Calculated properties

With PBEsol, we obtain for SD-Li2PNO2 (+3% biaxial strain in (010), no Poisson relaxation) a lowest optical phonon at the zone centre (negative if imaginary) of 186.6 cm⁻¹, a mean electronic relative permittivity of 2.989 and a long-wavelength refractive index (mean over directions) of 1.729.
Calculations on anti-K2NiF4-type Ba4Sb2O with PBEsol+D3(BJ) yield a calculated smallest direct gap of 0.528 eV.
Calculations on Ge5Si9 (Cm) (+2.4% shear strain between [001] and [010]) with PBE yield a mean electron mass of 0.26 electron masses.
Calculations on Ba3SrTa2O9 (P-3m1, No. 164) ((11-20)-plane biaxial strain: -2%) with PBEsol yield a volume of 15.1 Å³ per atom. As measured, unstrained Ba3SrTa2O9 (P63/mmc) has a volume of 16.34 Å³/atom (diffraction).
With r²SCAN, we obtain for CdSnSi2O6 (C2/c, No. 15) ((001)-plane biaxial strain: -2.4%) a lattice constant a of 10.40 Å, a lattice constant b of 8.968 Å, a lattice constant c of 5.499 Å, a density of 5.121 g/cm³, a mean distance to the nearest neighbour of 1.737 Å and a shortest distance from Cd to its first shell of neighbours of 2.216 Å.
Calculations on WMo (Cmmm, No. 65) ((010)-plane biaxial strain: +1.5%) with EAM (force field) (remark: without LO-TO splitting) yield a top optical phonon of 254 cm⁻¹.
With HSE06, we obtain for Li4MnCo3O8 (R-3m, No. 166) (-3% biaxial strain in (0001), no Poisson relaxation) a largest spin moment on one atom of 1.889 μB.
With PBE+D3(BJ), we obtain for beta-NaS (P63/mmc) an energy relative to the P-62m structure of -9.63 meV/atom.
With HSE06, we obtain for Y2MnSe4 (Fd-3m) a largest spin moment on one atom of 4.511 μB.
With GLLB-SC, we obtain for MgZnO2 (Cm, No. 8) a calculated band gap of 3.96 eV. In experiments on MgZnO2 (alloy, P63mc), the band gap is 4.5 eV (film).
Calculations on KNa2Cl3 (Immm, No. 71) with LDA yield an energy of formation of -2.11 eV per atom.
With r²SCAN, we obtain for Hf2ZrSnO8 (P1) (+2.4% uniaxial strain along [001], other dimensions held) a mean electron mass of 1.33 electron masses.
Calculations on O2-LiCoO2 (P6_3mc, No. 186) with PBEsol (remark: without LO-TO splitting) yield a top optical phonon of 633 cm⁻¹. In experiments on LiCoO2 (rhombohedral layered, R-3m), the highest zone-centre phonon is 595 cm⁻¹ (Raman spectroscopy).
With PET-OMAD-S (machine-learned potential), we obtain for NbSi7C8 (P3m1, No. 156) a lowest optical phonon at the zone centre (negative if imaginary) of 26.82 cm⁻¹.
With PBE, we obtain for cuprite (Cu2O) (-1.5% uniaxial strain parallel to [111]) a lowest optical phonon at the zone centre (negative if imaginary) of 68.28 cm⁻¹.
With SCAN, we obtain for Ga2AlN3 (P6_3mc, No. 186) (remark: doubtful: it includes the strain energy of another functional's geometry) an energy relative to the P3m1 order with 33% unlike pairs of 0.041 meV/atom.